When MgNb2O5 (space group Cmcm) is calculated with r2SCAN meta-GGA, the net moment is 0.00 μB/atom. We ran HSE06 hybrid DFT on RbBiSe2 (space group P63/mmc) and found that its computed band gap is 1.67 eV. We ran r²SCAN+U on Mn8VSi15O40 (space group P-1) and found that its volume is 9.8 Å³/atom. When YbPtInGa (space group Pnma) is calculated with r2SCAN meta-GGA, the shear modulus is 27 GPa and the Young's modulus is 73 GPa. We ran r²SCAN+U+rVV10 on CuS2O7(110) surface (space group C2/c) and found that its ionization energy is 9.05 eV. When CsRbAg2PdTe3(100) surface (space group Pbcm) is calculated with RPBE (remark: on (100), next to Rb and Te), the barrier to splitting adsorbed O2 in RPBE is 0.88 eV, the barrier to splitting gaseous O2 in RPBE is 0.41 eV, the energy of O2's fragments side by side in RPBE is -2.12 eV and the transition-state energy for splitting O2 in RPBE is 0.41 eV. When TiGe2O4 (space group P42/mbc) is calculated with r2SCAN meta-GGA, the volume is 13.8 Å³/atom. We ran r2SCAN meta-GGA on Sc2CuIn (space group Fm-3m) and found that its net moment is 0.00 μB/atom. We ran r2SCAN meta-GGA on MgZrN2(001) surface (space group I41/amd) and found that its surface energy is 1.30 J/m2. We ran r²SCAN+rVV10 on Y2Te3 (space group Fddd) and found that its computed band gap is 0.87 eV. When Ni26Bi15S16(010) surface (space group Pm) is calculated with r2SCAN meta-GGA (remark: on the NiS side of (010), next to Ni), the barrier to splitting gaseous H2 in r2SCAN is 0.7 eV, the energy of H2's fragments side by side in r2SCAN is 0.23 eV and the transition-state energy for splitting H2 in r2SCAN is 0.70 eV. We ran r²SCAN+U on the (100) facet of tungstic oxide (WO3) (space group Pna21) (on: cation) and found that its adsorption energy of H2O on a metal or metalloid ion is -0.97 eV, its adsorption energy of NH3 on a metal or metalloid ion is -1.32 eV and its adsorption energy of H2O on a metal or metalloid ion less that of NH3 is 0.35 eV. We ran r²SCAN+rVV10 on chalcopyrite lithium indium ditelluride and found that its volume is 32.7 Å³/atom. We ran HSE06 hybrid DFT on Ca4Bi9CdSbO30 (space group P3) and found that its computed band gap with spin-orbit coupling is 2.49 eV. We ran r²SCAN+U on ordered W0.5Mo0.5O3 (space group P3) and found that its computed band gap is 2.53 eV. We ran the study of adsorption in HSE06 (starting from r²SCAN's structures) on ordered Mg0.8Zn0.2O(150) surface (space group Cmc21) and found that its adsorption energy of H by HSE06 is 0.28 eV. When Ca2DyTaO6(001) surface (space group P21/c) is calculated with r2SCAN meta-GGA, the surface energy is 1.25 J/m2. We ran r2SCAN meta-GGA on LiCa15In31GeO64 (space group R3m) and found that its computed band gap is 2.38 eV. When MgBeO2(110) surface (space group I-42d) is calculated with r2SCAN meta-GGA, the ionization energy is 6.05 eV. We ran r2SCAN meta-GGA on Hf2TaW3(11-26) surface (space group R-3m) and found that its work function is 3.72 eV. When ordered Na0.875Li0.125 (space group P4/mmm) is calculated with r2SCAN meta-GGA, the volume is 35.4 Å³/atom. When IrPt3Si2 (space group I-42d) is calculated with r2SCAN meta-GGA, the density is 15.26 g/cm³, the energy above competing phases is -37 meV/atom, the cohesive energy is 6.37 eV/atom and the states at Fermi level is 0.15 per eV per atom. When Cu3O4 (space group C2/c) is calculated with r²SCAN+U+rVV10, the energy of formation is -0.54 eV/atom. When CdI2-type GeI2 (space group P-3m1) is calculated with DD-r²SCANH with spin-orbit coupling, the computed band gap is 2.69 eV. As measured, it has a band gap of 2.59 eV (optical measurement). We ran r2SCAN meta-GGA on a neutral Si vacancy in Si19C20 (space group P31m) (in the silicon-rich limit) and found that its defect formation energy is 5.59 eV. When Ag3VS4 (space group I-42m) (elements: metals) is calculated with r²SCAN+rVV10, the energy of the cheapest swap of two unlike atoms is 2.69 eV. When ordered Ba0.5Ca0.5ThO3 (space group P-3m1) is calculated with r2SCAN meta-GGA, the volume is 16.6 Å³/atom. When Sc6Zr2Ta2C9 (space group P-1) is calculated with r2SCAN meta-GGA, the largest atomic moment is 0.03 μB, the magnetisation is 0.04 T and the size of the spin polarisation at Fermi level is 15 %. When Li3Cu (space group Fm-3m) is calculated with GGA-PBEsol, the volume is 14.7 Å³/atom. We ran r²SCAN+rVV10 on In2Nb3HS6 (space group P-3c1) and found that its shear modulus is 22 GPa and its Young's modulus is 54 GPa. When Ta4In2GaC2 (space group P-6m2) is calculated with a learned potential, on a structure that the potential relaxed and DFT didn't, the volume by a learned potential, on a structure that it relaxed and DFT didn't is 15.79 Å³ per atom, the formation energy by a learned potential, on a structure that it relaxed and DFT didn't is -0.501 eV per atom and the energy above rivals by a learned potential, on a structure that it relaxed and DFT didn't is 16 meV per atom. We ran r2SCAN meta-GGA on MgTi2N3 (space group P63/mcm) and found that its largest atomic moment is 0.30 μB, its magnetisation is 0.00 T, its size of the spin polarisation at Fermi level is 0.00 % and its lead of parallel spins over the best other order is -19 meV per magnetic atom.